Simulation summary

Compound & Space group & Case & observed & Method & Remark & Result \\
\hline
10H-ZnS & P63mc & +2.4% uniaxial strain along [0001] & - & SevenNet-0 (machine-learned potential) & - & energy relative to the unstrained cell 3.773 meV/atom; uniaxial stress, positive in tension 2.505 GPa \\
wurtzite ZnSe & P63mc & +1.2% biaxial strain in the (10-10) plane & unstrained ZnSe (zincblende, F-43m): highest zone-centre phonon = 207 cm⁻¹ (Raman scattering) & PBE & without LO-TO splitting & top optical phonon 195 cm⁻¹ \\
Hg2MgN2 & I4/mcm & - & - & PBE & doubtful & lattice constant c 6.408 Å \\
CoPtOSe & R3m & +3% [11-20] uniaxial strain & - & PBE & - & volume 14 Å³ per atom \\
Ge2STe & R-3m & - & - & PET-OMAD-S (machine-learned potential) & - & elastic constant C44 59.70 GPa; Poisson's ratio (Hill average) 0.225; longitudinal speed of sound in a polycrystal 4.538 km/s; transverse speed of sound in a polycrystal 2.704 km/s; elastic Debye temperature 316.6 K \\
Ag6GaBi & Pmm2 & -0.75% biaxial strain in the (001) plane & - & PBEsol & doubtful & energy relative to the unstrained cell 0.660 meV/atom \\
Mn2AlC2 & Cmmm & on the lattice of Mn2AlB2 & - & PBEsol & - & net moment 0.5 μB per atom \\
LiHgP & F-43m & - & - & PET-MAD-S 1.6+D3(BJ) (machine-learned potential) & - & bulk modulus 60 GPa \\
tungsten phosphide & I4_1md & - & - & MACE-MPA-0 (machine-learned potential) & without LO-TO splitting & top optical phonon 385 cm⁻¹ \\
ordered Sc0.5Ga0.5N & Fd-3m & - & - & PBEsol & - & energy relative to the P4/mmm order -53.16 meV/atom \\
W3S4Se2 & - & sheet, -1.5% uniaxial strain along a shortest lattice vector & - & PET-OMAD-S (machine-learned potential) & - & energy relative to the unstrained cell 2.485 meV/atom; uniaxial stress, positive in tension -1.899 N/m \\
In2LaSiGe & I4mm & - & - & PBEsol & - & volume 23 Å³ per atom \\
CsLiMoS4 & F-43m & - & - & PBEsol & - & density 2.187 g/cm³; mean distance to the nearest neighbour 2.494 Å; lattice constant a 10.34 Å; mean distance from the S site to its 2 nearest neighbours 2.239 Å \\
tetraphosphorus pentasulfide & P2_1/m & - & volume = 23.20 Å³/atom (diffraction) & PET-OMAD-S+D3(BJ) (machine-learned potential) & - & volume 20 Å³ per atom \\
CdPdSb3 & I4mm & - & - & rVV10 & - & density 7.573 g/cm³; mean distance to the nearest neighbour 2.914 Å; lattice constant a 3.838 Å; lattice constant c 17.39 Å; mean distance from the Pd site to its 10 nearest neighbours 3.049 Å \\
Sn2In3Ni3 & Pm & - & - & PBEsol & - & density of states within about 0.2 eV of the Fermi level 0.429 states/eV per atom \\
GaCdCuO3 & P3m1 & at 8 GPa & - & r2SCAN & doubtful: the average over energy may be far from the value at the Fermi level itself, and can even change the other way & density of states within about 0.2 eV of the Fermi level 0.644 states/eV per atom \\
ZrSi2C3 & P6_3mc & - & - & SevenNet-0 (machine-learned potential) & - & volume 12 Å³ per atom \\
AuCoSn2 & Imm2 & - & - & LDA & - & density 11.01 g/cm³; mean distance to the nearest neighbour 2.576 Å; lattice constant a 4.022 Å; lattice constant b 10.49 Å; lattice constant c 7.054 Å; mean distance from the Co site to its 8 nearest neighbours 2.605 Å \\
InN & P-6m2 & - & - & r2SCAN+rVV10 & - & energy relative to the wurtzite structure 374.6 meV/atom \\
Ti3Ta2NbC6 & P3m1 & +2.4% biaxial strain in the (0001) plane & - & PBEsol & - & lattice constant a 3.171 Å; lattice constant c 14.89 Å; density 8.585 g/cm³; mean distance to the nearest neighbour 2.204 Å; shortest distance from Nb to its first shell of neighbours 2.222 Å; longest distance from Nb to its first shell of neighbours 2.228 Å \\
ordered Cd2MnS1.5Se1.5 & P3m1 & in the Cd4Zn2S3Se3 lattice & - & r2SCAN & - & hole mass (harmonic mean over directions) 0.438 m_e; largest spin moment on one atom 4.438 μB \\
ordered In0.5Sc0.25Al0.25N & R3m & - & - & PBEsol & - & mean electron mass 0.37 electron masses \\
LaRbS2 & R-3m & -0.8% [0001] uniaxial strain & - & r2SCAN & - & hole mass (harmonic mean over directions) 0.736 m_e \\